{"compound": "Sr2HfSnO6", "space_group": "I4/m, no. 87", "system": "-3% biaxial strain in the (001) plane", "method": "DFT (PBEsol)", "strain-induced change in total energy [meV atom⁻¹]": 24.19, "mean in-plane normal stress in the tension-positive convention [GPa]": -9.793}
{"compound": "LiAg3O2", "space_group": "R-3m, no. 166", "method": "MACE-MPA-0 (machine-learned potential)", "formation energy [eV/atom]": -0.6}
{"compound": "BaSrTi2O6", "space_group": "Cm, no. 8", "system": "+1.5% biaxial strain in the (001) plane", "method": "DFT (PBEsol)", "remark": "doubtful", "low-frequency dielectric constant": 80, "observed": "unstrained Ba0.5Sr0.5TiO3 (alloy, cubic, Pm-3m): static permittivity 1182 (ceramic, 298 K, at 1 kHz, grain size 0.28 um, loss tangent 1.31)"}
{"compound": "In4PSb3", "space_group": "P3m1, no. 156", "system": "on the lattice of In4AsSb3", "method": "SCAN", "DOS near EF (about ±0.2 eV) [states/eV per atom]": 0.045}
{"compound": "GePdNi2Si4", "space_group": "Pm, no. 6", "method": "RPBE", "volume per atom [Å³ per atom]": 15}
{"compound": "WSe3", "space_group": "P-1, no. 2", "method": "DFT (LDA)", "formation energy [eV/atom]": -0.1}
{"compound": "TiS2", "system": "two-dimensional (2D) nanosheet", "method": "DFT (LDA)", "VBM depth below vacuum [eV]": 6.8}
{"compound": "In2Al4N5Sb", "space_group": "P3m1, no. 156", "system": "at 2 GPa", "method": "SCAN", "DOS near EF (about ±0.4 eV) [states/eV per atom]": 0.106}
{"compound": "Ba3ZrTi2O9", "space_group": "Pmm2, no. 25", "system": "+1% uniaxial strain along [001]", "method": "DFT (PBEsol)", "lattice parameter a [Å]": 4.046, "unit-cell parameter b [Å]": 12.00, "cell parameter along the c axis [Å]": 4.169, "crystallographic density Dx [g/cc]": 6.096, "mean NN distance [Å]": 2.112, "smallest first-neighbour distance of titanium [Å]": 1.822}
{"compound": "Ag2CuGe", "space_group": "P3m1, no. 156", "system": "at 5 GPa", "method": "DFT (r2SCAN)", "lattice parameter a [Å]": 2.855, "cell parameter along the c axis [Å]": 8.687, "crystallographic density Dx [g/cc]": 9.526, "mean NN distance [Å]": 2.640, "avg. NN distance at the Ge site (12 neighbors) [Å]": 2.769}
{"compound": "TiO2", "space_group": "P6222, no. 180", "method": "DFT (PBE)", "wavenumber of the lowest-lying optical phonon at the Brillouin zone centre (negative if imaginary) [cm^-1]": 23.99, "mean clamped-ion dielectric constant": 3.643, "observed": "TiO2 (P42/mnm): electronic permittivity 6.34 (average over crystal directions)"}
{"compound": "YGdO3", "space_group": "P3m1", "system": "+2% uniaxial strain along [1-100]", "method": "DFT (PBEsol)", "net magnetic moment μ [μ_B/atom]": 1.4}